MgGeSb2 (I-42d) was studied in r2SCAN0, where its calculated smallest direct gap equals 1.680 eV.

Sr₂In₂O₂Te₃ (C2/m) was studied in DFT-PBEsol, where its hole conductivity effective mass (directional harmonic mean) equals 0.299 m_e, its G_VRH equals 21.16 GPa, its Young's modulus (Voigt–Reuss–Hill average) equals 53.90 GPa, its Voigt-Reuss-Hill Poisson ratio ν_VRH equals 0.274 and its isotropic aggregate V_P equals 3.369 km s⁻¹.

MgSc₂Cu (P4/mmm) was studied in MACE-MPA-0 (machine-learned potential), where its incompressibility equals 56 GPa.

CdTe (at 1 GPa) was studied in DFT-PBEsol, where its volume per atom equals 33.5 Å³/atom. As measured, CdTe (F-43m) at ambient pressure has a volume of 34.01 Å³/atom (diffraction).

Within DFT-PBEsol, Ag₅Sn (P6̄2m) (+2% biaxial strain in the (0001) plane) is found to have a volume per atom of 18.0 Å³/atom.

Within DFT-HSE06, BaZrF6 (Cmme) (-1.5% biaxial strain in the (001) plane) is found to have a lattice constant a of 7.555 angstrom, a b of 11.21 angstrom, a c-axis lattice parameter of 5.658 angstrom, a ρ_calc of 4.747 g/cc, a mean NN distance of 2.151 angstrom and a smallest first-neighbour distance of zirconium of 2.033 angstrom. In the lab, BaZrF6 (Cmme) shows a = 7.681, b = 11.357, c = 5.511 Å (293 K, diffraction, on the paper's own axes).

Within DFT-PBEsol, Y₂Mn₃NiGe₄ (C222) is found to have a ρ_calc of 7.189 g/cc, a mean NN distance of 2.498 angstrom, a lattice constant a of 5.545 angstrom, a b of 10.39 angstrom, a c-axis lattice parameter of 5.547 angstrom and a mean nearest-neighbour (NN) distance of manganese for a coordination number of 4 of 2.365 angstrom.

Within PBEsol+DMFT, Ti2SiC (P63/mmc) is found to have a highest long-lived on-site d-electron moment in the paramagnetic (PM) phase of 0.069 Bohr magnetons, a largest instantaneous d-electron local moment of 1.561 Bohr magnetons and an effective mass enhancement of 1.098.

Within WC, CsNbO₃ (R3m) is found to have an electron effective mass m* of 1.59 m_e.

Within DFT-r2SCAN, Ga₃Al₂AsN₂P₂ (Cm) is found to have a volume per atom of 16.4 Å³/atom.

Zr₆CuSi₂ (P6̄2m) was studied in DFT-PBEsol, where its ΔE_f equals -0.53 eV/atom.

Sn3Ge2Si (P3m1) was studied in DFT-r2SCAN (remark: without LO-TO splitting), where its top zone-centre optical mode equals 339 cm-1.

Within DFT-HSE06, NaAu₃HfTe₄ (P4̄3m) (remark: doubtful: it includes the strain energy of another functional's geometry) is found to have a ΔE_f of -0.57 eV/atom.

CaS₂ (Immm) was studied in r2SCAN+D3(BJ), where its electron effective mass m* equals 0.32 m_e.

Within DFT-PBEsol, La2Hf2O5Se2 (I4/mmm) (remark: without LO-TO splitting) is found to have a top zone-centre optical mode of 849 cm-1.

Sc₂O₂S (P3̄m1) (+3% biaxial strain in the (0001) plane) was studied in PBEsol on HSE06 bands + SOC, where its electron mobility (directional average, 300 K) equals 50.49 cm²/Vs, its mean mobility of electrons parallel to the strained plane at room temperature equals 54.53 cm²/Vs and its out-of-plane electron mobility at room temperature under in-plane strain equals 42.42 cm²/Vs.

Mo₂RuNi (P4/mmm) was studied in PET-OMAD-S (machine-learned potential), where its volume per atom equals 13.5 Å³/atom.

Au₂N₂C₂SO (Pm) (+3% biaxial strain in the (001) plane, other dimensions held) was studied in TASK, where its calculated smallest direct gap equals 2.979 eV.

Within DFT-r2SCAN, Ca₅MgS₆ (C2/m) (remark: doubtful) is found to have an electron effective mass m* of 0.43 m_e.

Within PET-OMAD-S+D3(BJ) (machine-learned potential), BaMgPF (P4/nmm) is found to have an average κ_L at room temperature of 5.937 W/m-K, a phonon thermal conductivity perpendicular to the c-axis at room temperature of 7.230 W/m-K, a lattice thermal conductivity parallel to c (300 K) of 3.352 W/m-K and an isotropic average of the lattice thermal conductivity tensor at room temperature in the absence of isotopic disorder of 6.014 W/m-K.

Within optB88-vdW, MnP-type PdSi (-3.6% biaxial strain in the (100) plane, other dimensions held) is found to have a DOS near E_F (about ±0.2 eV) of 0.268 states/eV per atom.

ScRhCuAl (F4̄3m) was studied in DFT-HSE06, where its volume per atom equals 15.0 Å³/atom.

Within DFT-HSE06, Cu3VS3Se (R3m) is found to have a calculated E_g of 1.94 eV.

Within DFT-r2SCAN, InAlPAs (P3m1) (at 2 GPa) is found to have a dilatation ΔV/V of -2.593 %.